Calculated properties

SevenNet-0 (machine-learned potential) run on La₂Fe₃AuSi₄ (P4̄m2) (remark: not the ground state) finished: lowest optical phonon at the zone centre (negative if imaginary) = 51.37 cm⁻¹
DFT-PBE run on Mg2CdZnO4 (Cm) finished: calculated smallest direct gap = 1.388 eV
DFT-PBEsol run on HfSi₇C₈ (P3m1) finished: volume = 11.0 Å³/atom
DFT (r2SCAN) run on 15R-SiC, biaxially strained by -1% in the (0001) plane finished: volume = 10.1 Å³/atom; vs experiment: unstrained SiC (P3m1): volume 10.34 Å³/atom (diffraction)